First-principles data

compound  space group  case  measured  theory  remark  result
rock-salt GaN  Fm-3m  -  GaN (phase not stated): band gap 3.4 eV (direct, approximate)  r²SCAN+D3(BJ)  -  calculated largest energy gap near the Fermi level 1.236 eV; calculated highest occupied to lowest unoccupied eigenvalue gap 1.236 eV
tetragonal RbMnCl$_{2}$Br  I4/mcm, #140  V$_{Mn}^{0}$ center, 40-atom cell  -  GGA-PBEsol  -  calculated largest energy gap near the Fermi level 0.889 eV; calculated highest occupied to lowest unoccupied eigenvalue gap 0.000 eV
β-beryllium oxide  -  Pt$_{Be}$ center, 1 in 32  undoped BeO (wurtzite, P63mc): band gap 10.6 eV  GGA-PBEsol  -  calculated largest energy gap near the Fermi level 2.667 eV; calculated highest occupied to lowest unoccupied eigenvalue gap 0.556 eV
orthorhombic PbZrO$_{3}$ (lead zirconate)  Imma, #74  O$_{i}^{0}$ center, 30-atom cell  -  HISS  doubtful  calculated largest energy gap near the Fermi level 1.960 eV
wolframite-type indium vanadate  -  Te$_{V}$ center, 1 in 4  -  PBE0  doubtful  calculated largest energy gap near the Fermi level 2.883 eV
monoclinic Hf$_{3}$TiO$_{8}$  Pm, #6  -  -  GW (G₀W₀@r²SCAN)  -  calculated largest energy gap near the Fermi level 3.992 eV; calculated highest occupied to lowest unoccupied eigenvalue gap 3.992 eV
triclinic Pb$_{8}$S$_{5}$Se$_{3}$  P$\bar{1}$, #2  Se$_{Pb}^{0}$ center (site 4 of 4), 32-atom cell  -  optB88-vdW  -  calculated largest energy gap near the Fermi level 0.297 eV; calculated highest occupied to lowest unoccupied eigenvalue gap 0.297 eV
monoclinic KMnCl$_{3}$ (potassium manganese chloride)  P2$_{1}$/m, #11  F$_{i}^{0}$ center, 30-atom cell  -  r²SCAN  not the ground state  calculated largest energy gap near the Fermi level 1.865 eV; calculated highest occupied to lowest unoccupied eigenvalue gap 0.060 eV
24R-silicon carbide  -  O$_{C}$ center (site 3 of 8), 3.12% O  undoped SiC (24R, R3m): band gap 2.73 eV (indirect, exciton energy gap, free-exciton binding energy not added, low temperature, optical absorption and luminescence)  SCAN+rVV10  -  calculated largest energy gap near the Fermi level 0.449 eV; calculated highest occupied to lowest unoccupied eigenvalue gap 0.449 eV
triclinic Y$_{6}$NiI$_{10}$  P$\bar{1}$, #2  -  -  HSE  -  calculated largest energy gap near the Fermi level 2.139 eV; calculated highest occupied to lowest unoccupied eigenvalue gap 0.994 eV
tetragonal Ga$_{2}$Se$_{5}$  I4/m, #87  Sn$_{Ga}$ center, 1 in 8  -  HSE  -  calculated largest energy gap near the Fermi level 1.085 eV; calculated highest occupied to lowest unoccupied eigenvalue gap 0.345 eV; M$_{tot}$ per cell 1 μ_B; largest atomic spin magnetic moment 0.151 μ_B
Y$_{2}$CI$_{2}$  -  Sc$_{Y}$ center in a sheet, 1 in 14  -  HSE  -  calculated largest energy gap near the Fermi level 1.207 eV; calculated highest occupied to lowest unoccupied eigenvalue gap 1.207 eV